Calculated properties

DFT (r2SCAN) gives Ba2H3NO6 (P-62m) (+2% uniaxial strain along [0001], other dimensions held) a calculated bandgap energy of 3.11 eV.
DFT-PBEsol predicts that orthorhombic LaThW2B8 (Amm2) (+1.5% biaxial strain in the (001) plane) has a calculated bandgap energy of 0.00 eV.
DFT-PBEsol predicts that rhombohedral Li2TaNbO6 (R-3) (+3.6% biaxial strain in the (0001) plane, other dimensions held) has a calculated bandgap energy of 2.55 eV.
HSE06@PBE gives monoclinic SnGe2SeTe2 (Cm) a calculated bandgap energy of 0.51 eV.
GW (G0W0 from PBE) gives monoclinic HfPtS2Se2 (Pm) (+1.5% shear strain between [010] and [100]) a calculated bandgap energy of 1.09 eV.
DFT-PBEsol predicts that hexagonal ZnS (P63mc) (+2% biaxial strain in the (0001) plane, other dimensions held) has a calculated bandgap energy of 1.87 eV. Measurements on unstrained ZnS (phase not stated) find a band gap of 3.6 eV (bulk).
PBE0 gives GaAlPSb (Pmm2) a calculated bandgap energy of 1.66 eV.
DFT-PBEsol gives kappa-Al2O3 (-1% biaxial strain in the (001) plane) a calculated bandgap energy of 5.05 eV. As measured, unstrained Al2O3 (phase not stated) has a band gap of 9.0 eV (approximate).
DFT (LDA) gives YLuCl6 (C2) (-0.5% uniaxial strain along [100]) a calculated bandgap energy of 4.44 eV.
DFT-PBE gives ZrTeO5 (Amm2) (remark: doubtful: the gap is so narrow that the bands may be crossed or inverted) a calculated bandgap energy of 0.09 eV.
DFT (LDA) gives trigonal CuAl (P3m1) a calculated bandgap energy of 0.00 eV. In the lab, CuAl (C2/m) shows a band gap of 0 eV (metallic, no gap).
hybrid DFT (HSE06) gives LaCrO3 (Pnma) (spins alternating (110) planes) a calculated bandgap energy of 4.39 eV. Experimentally, LaCrO3 (Pnma) has a band gap of 3.21 eV (powder).
GW (G0W0 from PBE) gives alpha-quartz SiO2 (P3221) (at 3 GPa) a calculated bandgap energy of 9.05 eV. Measurements on SiO2 (P3121) at ambient pressure find a band gap of 8.6 eV (XPS valence edge plus core-level electron energy loss onset).
DFT-PBEsol gives zincblende Si0.5Ge0.5 a calculated bandgap energy of 0.47 eV. Measurements on Si0.5Ge0.5 (alloy, amorphous) find an optical gap of 1.43 eV (film, hydrogenated a-Si,Ge:H, about 50 at.% Ge, magnetron sputtered, Tauc plot).
GW (G0W0 from PBE) gives CoAsP (P21) (-3.6% biaxial strain in the (001) plane) a calculated bandgap energy of 0.76 eV.
PBE+D3(BJ) predicts that orthorhombic Mg7PbSe6Te2 (Amm2) (-2.4% uniaxial strain along [001]) has a calculated bandgap energy of 2.00 eV.